LDA run on Na4AgAlSn2 in #12 (remark: doubtful) finished: average DOS within approximately ±0.2 eV of the Fermi level = 0.153 states/eV per atom
PBEsol run on Th3Al2 in #127, +3% biaxial strain in the (001) plane finished: atomic volume = 27.2 Å^3/atom
PBE0 run on ScAl2B5P8 in #8 finished: calculated band gap = 1.77 eV
LDA run on alpha-SnSe in #62, -0.8% biaxial strain in the (100) plane (remark: without LO-TO splitting) finished: highest-frequency Γ mode without LO–TO splitting = 181 1/cm
PET-MAD-S 1.6 (machine-learned potential) run on Nb2Ta3C5 in C2/m (remark: without LO-TO splitting) finished: highest-frequency Γ mode without LO–TO splitting = 592 1/cm
PBE run on GeS in #160 finished: incompressibility = 39 GPa [experiment: GeS (alpha-SnS type, Pnma): bulk modulus = 40.7 GPa]
PBE+D3(BJ) run on InTe in #194 finished: calculated smallest direct gap = 0.352 eV [experiment: InTe (P63/mmc): band gap = 1.8 eV (film, 2 layers, scanning tunnelling spectroscopy)]
PBE run on KBiSn2O6 in #38, -1% uniaxial strain along [010] finished: harmonic mean of the directional hole effective masses = 1.633 m0, strain energy Es = 0.873 meV per atom, tension-positive uniaxial stress = -1.766 GPa
PBE+D3(BJ) run on TaHfS2Se2 in P3m1, on the lattice of TaMoS2Se2 finished: nearest-neighbor distance averaged over all atoms = 2.507 angstrom, average Hf-site bond length (6 nearest neighbors) = 2.553 angstrom
SevenNet-0 (machine-learned potential) run on ordered MgSe0.75Te0.25 in #8 finished: formation enthalpy = -1.15 eV atom⁻¹
r2SCAN run on zinc-blende CdSe, on the lattice of HgSe finished: Poisson's ratio (Voigt–Reuss–Hill average) = 0.345, aggregate compressional wave velocity VP = 3.544 km/s, polycrystalline shear wave velocity = 1.723 km/s, Debye temperature from elastic constants = 186.1 K [experiment: unstrained CdSe (P63mc): Poisson's ratio = 0.37, longitudinal speed of sound = 3.86 km/s (300 K), transverse speed of sound = 1.59 km/s, Debye temperature = 181 K]
PBEsol run on PbCl2, two-dimensional (2D) nanosheet, on the lattice of PbBr2 finished: minimum optical phonon frequency ω_min at the Γ point (imaginary modes negative) = 75.57 1/cm
PBEsol run on SnSi4C3Ge2 in P3m1 finished: lattice constant a = 3.464 angstrom, lattice parameter c = 14.67 angstrom, mass per unit volume = 4.491 g/cm^3, nearest-neighbor distance averaged over all atoms = 2.009 angstrom, shortest center-to-vertex distance in the Si coordination polyhedron = 1.868 angstrom, maximum first-shell Si–neighbour separation r_max = 2.071 angstrom
MACE-MPA-0 (machine-learned potential) run on AuNiSnBi in P3m1 (remark: without LO-TO splitting) finished: highest-frequency Γ mode without LO–TO splitting = 176 1/cm
PBEsol run on CoPt3Ni2Cu6 in #25 finished: magnetic moment per atom = 0.15 μB per atom
SCAN run on Mg2ZnO3 in P-3m1, +0.5% biaxial strain in the (11-20) plane finished: electron band mass = 0.33 m0
r2SCAN run on HfRhGe in #189, -3% biaxial strain in the (10-10) plane finished: average DOS within approximately ±0.2 eV of the Fermi level = 0.617 states/eV per atom, strain energy Es = 28.87 meV per atom, average in-plane stress (tensile positive) = -9.676 GPa
SevenNet-0 (machine-learned potential) run on AuAlO3 in C2/c finished: formation enthalpy = -1.35 eV atom⁻¹
PBE run on Cu12Sn3Sb in #25 finished: atomic volume = 14.8 Å^3/atom
PBE+D3(BJ) run on ordered W0.75Mo0.25SSe in #25 finished: calculated band gap = 0.85 eV
PBE run on Pt3Ge5S3Se5, two-dimensional (2D) nanosheet finished: work function = 4.21 eV
PBE run on Re3MoO12 in #123 finished: formation enthalpy = -1.76 eV atom⁻¹
PBE run on Cs2PtI6 in Fm-3m finished: incompressibility = 14 GPa
GW (G₀W₀@PBEsol) run on Ge2In2O5 in #164 finished: calculated smallest direct gap = 0.742 eV
LDA run on BN in P-6m2, +3% uniaxial strain along [11-20], other dimensions held finished: strain energy Es = 21.07 meV per atom, tension-positive uniaxial stress = 25.16 GPa
LDA run on hexagonal Ni2In in P63/mmc (remark: doubtful: it includes the strain energy of another functional's geometry) finished: formation enthalpy = -0.04 eV atom⁻¹
PBE+D3 run on ordered BiOBr0.5I0.5 in #99 finished: C33 = 33.07 GPa, C44 = 16.89 GPa, Poisson's ratio (Voigt–Reuss–Hill average) = 0.256
r2SCAN+D3(BJ)-ATM run on CuAlTe2 in #38 finished: formation enthalpy = -0.12 eV atom⁻¹
r2SCAN run on rhombohedral Bi (remark: without LO-TO splitting) finished: highest-frequency Γ mode without LO–TO splitting = 114 1/cm [experiment: highest zone-centre phonon = 90 cm⁻¹ (rhombohedral, single crystal, 300 K, Raman scattering)]
PET-OMat-S (machine-learned potential) run on MnFe2Ni9 in #65, +1.5% biaxial strain in the (100) plane finished: atomic volume = 11.3 Å^3/atom
PBE run on Pr2Ni2Cd in #127 finished: lattice constant a = 7.517 angstrom, lattice parameter c = 3.903 angstrom [experiment: a = 7.529, c = 3.809 Å (single crystal, single-crystal X-ray diffraction)]
LDA run on MoTe2, sheet, -0.75% uniaxial strain in its plane, at right angles to a shortest lattice vector finished: strain energy Es = 0.309 meV per atom, uniaxial stress (tension positive) = -0.677 N/m